PBEsol run on cubic double perovskite Sr2AlTaO6, zinc atom occupying an aluminum lattice site, sublattice concentration 1/4 finished: calculated max. energy gap near EF = 3.488 eV, calculated HOMO-LUMO energy gap ΔEHL = 0.000 eV
HSE06 run on Au2 Mg3 Pt1(101) surface [P4/mmm], t_film = 6.0 Å (remark: doubtful: it includes the strain energy of another functional's geometry) finished: specific surface energy = 1.21 J/m²
BLYP run on Mg2TaN3 [C2/c], (110) surface, 5.0 Å film finished: calculated minimum direct energy gap = 1.910 eV
PBEsol run on Ge1 Si7 [P1], neutral germanium antisite on the silicon site (site 5 of 14), calculated in a cell of 32 atoms finished: calculated max. energy gap near EF = 0.423 eV, calculated HOMO-LUMO energy gap ΔEHL = 0.423 eV
MS-PBEl run on In2 Pt5 Rh1 [Pbam], neutral platinum antisite on the rhodium site, 32-atom supercell, elemental reference states (remark: doubtful: it includes the strain energy of another functional's geometry) finished: E_f = -0.26 eV
r²SCAN+SOC run on Ir2 Zr1(001) surface [I41/amd], t_film = 18.5 Å finished: calculated E_gap = 0.00 eV [experimental value: bulk Ir2 Zr1 (Fd-3m): band gap = 0 eV (a metal, no gap)]
HSE06 run on Al1 Cr1 F6 [R-3] finished: unit-cell parameter a = 5.054 Å, lattice parameter c = 12.84 Å, crystal density = 3.385 g/cc, average nearest-neighbor distance ⟨dNN⟩ = 1.818 Å, minimum interatomic distance = 1.805 Å
PBEsol run on HfZrAsP [P-6m2], S substituting for P, 1 in 8 finished: mean density of states in a window of roughly ±0.4 eV centred on EF = 0.268 states/eV per atom
optB88-vdW run on In2 Rh2 Sn1, (10-10) thin film, thickness ≈ 8 Å, indices referred to the ordered cell finished: mean density of states in a window of roughly ±0.2 eV centred on EF = 0.557 states/eV per atom
r2SCAN run on Cl1 Cr1 S1 [Pmmn], atomically thin sheet, 1-layer finished: largest local spin magnetic moment μ_spin = 3.042 μB
TM run on Bi1 Lu1 O4(010) surface [C2/c], t_film = 10.9 Å finished: E_vac − E_CBM = 5.95 eV
PET-OMat-S (machine-learned potential) run on Ni2 Ru2 W1 [C2/m] finished: cell volume per atom = 13.1 Å³/atom
PET-MAD-S 1.6 (machine-learned potential) run on Ag3 Ga2(10-11) surface [R-3], t_film = 12.0 Å (remark: doubtful: the cells may differ in a second way, such as a distortion that only some of them made, so their differences needn't come from the stated change) finished: specific surface energy = 0.49 J/m²
PBEsol run on As2 Ba1 Hf1 O8 [C2/m] finished: cell volume per atom = 15.8 Å³/atom
r2SCAN run on Ba2 Ge3 Mg6 [P31m], neutral vacancy on the barium sublattice, calculated in a cell of 33 atoms finished: mean outward displacement of first-shell atoms from the defect site = -0.053 Å, maximum atomic displacement in the host lattice = 0.296 Å
rev-vdW-DF2 run on WCu4Al3, (110) film, about 8 Å thick, with Pt for the outermost Al finished: mean density of states in a window of roughly ±0.2 eV centred on EF = 0.475 states/eV per atom